First-principles data

Q: What does r²SCAN give for half-Heusler SnIrNb (-1.6% biaxial strain in the (001) plane)?
A: The V/N is 19.6 Å^3/atom.

Q: What does r²SCAN give for In4CuNi in P4/mmm, no. 123 (at 1.5 GPa)?
A: The V/N is 19.7 Å^3/atom.

Q: What does MS-PBEl give for PbMnSc in P63/mmc, no. 194?
A: The V/N is 20.8 Å^3/atom.

Task: estimate the r²SCAN result for Al3Ga4PAs6 in R3m, no. 160 (+3% uniaxial strain along [0001]).
Answer: V/N 22.9 Å^3/atom

Task: estimate the LDA result for Zr3S3SeTe2 in P31m, no. 157.
Answer: V/N 24.1 Å^3/atom

Task: estimate the PET-OMAD-S (machine-learned potential) result for Ta2C in P-31m, no. 162.
Answer: V/N 13.6 Å^3/atom
In the lab, Ta2C (P-3m1) shows a volume of 13.77 Å³/atom (293 K, diffraction).

Task: estimate the SCAN+rVV10 result for HgMgS2 in R-3m, no. 166 (-0.5% biaxial strain in the (0001) plane).
Answer: V/N 23.4 Å^3/atom

Task: estimate the SevenNet-0 (machine-learned potential) result for Hg2SnPbAs4 in I-42m.
Answer: V/N 31.2 Å^3/atom

Q: What does PET-OMat-S (machine-learned potential) give for NiMoW2 in P4/mmm, no. 123?
A: The V/N is 14.7 Å^3/atom.

Q: What does r²SCAN give for BaSrPt2O6 in Amm2?
A: The V/N is 13.1 Å^3/atom.

Task: estimate the PBEsol result for ReTa5 in P4/mmm, no. 123.
Answer: V/N 17.0 Å^3/atom

Q: What does r2SCAN+rVV10 give for delafossite PdCoO2 in R-3m (at 10 GPa)?
A: The V/N is 9.7 Å^3/atom.

Q: What does MACE-MPA-0 (machine-learned potential) give for AlNaPH in P63mc, no. 186?
A: The V/N is 17.0 Å^3/atom.

Task: estimate the PET-MAD-S 1.6 (machine-learned potential) result for Al3PAs2 in I-4m2, no. 119 (-2% biaxial strain in the (001) plane).
Answer: V/N 21.6 Å^3/atom

Task: estimate the LDA result for Ti2SiC in P4/mmm, no. 123 (+0.5% uniaxial strain along [100]).
Answer: V/N 12.6 Å^3/atom

Task: estimate the PET-MAD-S 1.6+D3(BJ) (machine-learned potential) result for Li2CaMgCl6 in R3.
Answer: V/N 21.1 Å^3/atom

Q: What does LDA give for Mg2Li2AsP in P-4m2, no. 115 (1 + 1 superlattice)?
A: The V/N is 18.0 Å^3/atom.

Task: estimate the PET-OMat-S (machine-learned potential) result for GaY4As5 in Imm2, no. 44.
Answer: V/N 31.8 Å^3/atom

Task: estimate the PBEsol result for ScInAlN3 in P3m1.
Answer: V/N 10.7 Å^3/atom

Q: What does vdW-DF2 give for Hf3N4 in C2/m, no. 12 (-1.5% biaxial strain in the (001) plane)?
A: The V/N is 13.6 Å^3/atom.
In experiments on unstrained Hf3N4 (I-43d), the volume is 10.75 Å³/atom (diffraction).

Q: What does r2SCAN+D3(BJ) give for InTi2 in P63/mmc, no. 194?
A: The V/N is 18.0 Å^3/atom.

Task: estimate the SevenNet-0 (machine-learned potential) result for YSc2In3Te6 in C2/m.
Answer: V/N 32.7 Å^3/atom

Q: What does PBE0 give for ZnCdHg2O4 in I-42m, no. 121?
A: The V/N is 15.7 Å^3/atom.

Q: What does r²SCAN give for Sc3N2 in R-3m?
A: The V/N is 14.3 Å^3/atom.